First-principles data

* CI3F in Pnma, at 1.5 GPa: r2SCAN+D3(BJ) cell parameter a 8.388 Å, cell length b 10.25 Å, c 6.648 Å, theoretical density 4.784 g/cm^3, avg. NN distance r<sub>NN</sub> 1.838 Å, minimum distance from C to its nearest neighbors 1.353 Å
* Zr<sub>5</sub>Si<sub>4</sub> in R-3m: r2SCAN meta-GGA cell parameter a 3.961 Å, c 40.32 Å, theoretical density 5.169 g/cm^3, avg. NN distance r<sub>NN</sub> 2.659 Å, minimum distance from Si to its nearest neighbors 2.608 Å, longest Si bond length in the first coordination shell 2.754 Å [lab value: Zr5Si4 (P41212): density = 5.682 g/cm³ (X-ray)]
* NbAu<sub>2</sub> in P6/mmm, (0001) plane strained biaxially by +1%: r2SCAN meta-GGA cell parameter a 4.708 Å, c 2.735 Å, theoretical density 15.40 g/cm^3, avg. NN distance r<sub>NN</sub> 2.724 Å, minimum distance from Nb to its nearest neighbors 2.735 Å, longest Nb bond length in the first coordination shell 3.043 Å [lab value: unstrained NbAu2 (P6/mmm): a = 4.61, c = 2.72 Å (diffraction)]
* Rh<sub>2</sub>GeAs in Pmc2<sub>1</sub>: r2SCAN meta-GGA cell parameter a 3.577 Å, cell length b 6.172 Å, c 5.555 Å, theoretical density 9.569 g/cm^3, avg. NN distance r<sub>NN</sub> 2.441 Å
* NbSn<sub>4</sub>S<sub>6</sub>Se<sub>4</sub> in P3m1: r2SCAN+D3(BJ) cell parameter a 3.668 Å, c 30.23 Å, theoretical density 5.072 g/cm^3, avg. NN distance r<sub>NN</sub> 2.596 Å, minimum distance from Nb to its nearest neighbors 2.523 Å, longest Nb bond length in the first coordination shell 2.647 Å
* Ba3SiO in Pm-3m: r2SCAN meta-GGA cell parameter a 5.362 Å, theoretical density 4.914 g/cm^3, avg. NN distance r<sub>NN</sub> 2.903 Å
* La2IrIn8 in P4/mmm, -2% uniaxial strain along [110]: r2SCAN meta-GGA cell parameter a 4.701 Å, c 12.48 Å, theoretical density 8.362 g/cm^3, avg. NN distance r<sub>NN</sub> 3.049 Å, minimum distance from In to its nearest neighbors 2.773 Å, longest In bond length in the first coordination shell 3.383 Å [lab value: unstrained La2IrIn8 (P4/mmm): a = 4.706, c = 12.312 Å (293 K, diffraction)]
* Ga<sub>2</sub>Al<sub>6</sub>N<sub>6</sub>AsP in Cm: r2SCAN meta-GGA cell parameter a 10.69 Å, cell length b 6.614 Å, c 7.881 Å, theoretical density 3.946 g/cm^3, avg. NN distance r<sub>NN</sub> 1.958 Å, β (conventional cell) 132.1 degrees
* Al<sub>2</sub>W<sub>2</sub>O<sub>7</sub> in C2/m: r2SCAN meta-GGA cell parameter a 7.006 Å, cell length b 7.101 Å, c 5.031 Å, theoretical density 7.284 g/cm^3, avg. NN distance r<sub>NN</sub> 1.789 Å, β (conventional cell) 103.6 degrees
* C<sub>12</sub>H<sub>14</sub>Cl<sub>4</sub>N<sub>4</sub>O<sub>2</sub>Pt in P-1, at a pressure of 6 GPa: r2SCAN+D3(BJ) cell parameter a 6.606 Å, cell length b 6.755 Å, c 7.768 Å, theoretical density 2.916 g/cm^3, avg. NN distance r<sub>NN</sub> 1.254 Å, minimum distance from N to its nearest neighbors 1.009 Å [lab value: C12H14Cl4N4O2Pt (P-1): a = 6.889, b = 7.707, c = 8.203 Å (single crystal, 173 K, single-crystal X-ray diffraction, on the paper's own axes)]
* aluminium tetraoxycarbide in Cmc2<sub>1</sub>, [100] axis strained uniaxially by +1%: HSE06 hybrid DFT cell parameter a 5.791 Å, cell length b 8.517 Å, c 9.068 Å, theoretical density 2.731 g/cm^3, avg. NN distance r<sub>NN</sub> 1.802 Å, minimum distance from C to its nearest neighbors 1.904 Å [lab value: Al4CO4 (Cmc21): a = 5.76, b = 8.537, c = 9.121 Å (diffraction, on the paper's own axes)]
* TaNbZn<sub>4</sub>Tl<sub>2</sub> in P4/mmm, (110) plane strained biaxially by +1%: r2SCAN meta-GGA cell parameter a 4.129 Å, c 16.25 Å, theoretical density 11.32 g/cm^3, avg. NN distance r<sub>NN</sub> 2.891 Å, minimum distance from Ta to its nearest neighbors 2.887 Å, longest Ta bond length in the first coordination shell 2.944 Å